[PBEsol] Nb4AlSn in I422: average volume per atom = 18 Å^3/atom
[HSE06] Fe₃Co₃Pt₄ in P3m1, No. 156: average volume per atom = 14 Å^3/atom
[MACE-MPA-0 (machine-learned potential)] Nb₅B₆ in Cmmm, No. 65: average volume per atom = 11 Å^3/atom
[EAM (force field)] Co₂NiCu in P2₁/m, No. 11, +3% [100] uniaxial strain: average volume per atom = 11 Å^3/atom
[PBEsol] Zr4PtIn2Ga in P4/mmm: average volume per atom = 20 Å^3/atom
[PBEsol] CaCoNiGe₂ in I-4m2, No. 119: average volume per atom = 16 Å^3/atom
[PBEsol] Mn₂CoPd₉ in P4/mmm, No. 123: average volume per atom = 14 Å^3/atom
[rev-vdW-DF2] SnC6Si in Amm2: average volume per atom = 16 Å^3/atom
[PBEsol] PtPdGeSi in Pm, No. 6, -1% [001] uniaxial strain: average volume per atom = 15 Å^3/atom
[PBEsol] Cs₂K₂Zn₄Sb₃P in Cm, No. 8: average volume per atom = 31 Å^3/atom
[SCAN+rVV10] MnSnGe in I4mm: average volume per atom = 18 Å^3/atom
[r2SCAN] Ru2CuNiAl4 in P4mm: average volume per atom = 13 Å^3/atom
[rVV10] SbPOCl₈ in Pnma, No. 62, at 0.5 GPa: average volume per atom = 25 Å^3/atom [experiment: SbPOCl8 (Pnma) at ambient pressure: volume 26.86 Å³/atom (diffraction)]
[PBEsol] FePdS2 in P-6m2, at 16 GPa: average volume per atom = 13 Å^3/atom
[r2SCAN] In5GaN2As4 in Cm, -1% biaxial strain in the (010) plane: average volume per atom = 23 Å^3/atom
[MACE-MPA-0 (machine-learned potential)] Co₂PtNi in Pmma, No. 51: average volume per atom = 12 Å^3/atom